Computed values

According to HSE06, HfZnN2 in P3m1 has an energy of formation of -1.06 eV/atom.
According to r2SCAN, Zr2PdGe2 in P4/mbm has an energy of formation of -0.84 eV/atom.
At the PBEsol level, MgCaSe2 in Amm2 shows an energy of formation of -1.53 eV/atom.
According to WC, Tl3Rb2KI6 in C2/m (remark: doubtful: it includes the strain energy of another functional's geometry) has an energy of formation of -1.16 eV/atom.
At the r2SCAN+SOC level, Pd6Y2B in R-3m (remark: doubtful: it includes the strain energy of another functional's geometry) shows an energy of formation of -0.86 eV/atom.
According to LDA, ZnPtSr in P-62m (remark: doubtful: it includes the strain energy of another functional's geometry) has an energy of formation of -0.60 eV/atom.
According to PBEsol+D3(BJ), BaCu2O2 in I41/amd has an energy of formation of -1.39 eV/atom.
At the SevenNet-l3i5 (machine-learned potential) level, CuRuYLa in F-43m shows an energy of formation of -0.23 eV/atom.
At the r2SCAN level, Cs2GeF2Br3Cl in Fmm2 shows an energy of formation of -1.95 eV/atom.
At the HSE06 level, Sc8Te in P-62m (remark: doubtful: it includes the strain energy of another functional's geometry) shows an energy of formation of -0.35 eV/atom.
According to HSE06, Al2Cu3Ag2 in P3m1 has an energy of formation of -0.02 eV/atom.
As measured, Cu3SbS4 (I-42m) has a formation enthalpy of -248 kJ/mol (powder, 298 K, EMF). At the OFR2 level, Cu3SbS4 in P-43m (remark: doubtful: it includes the strain energy of another functional's geometry) shows an energy of formation of -0.29 eV/atom.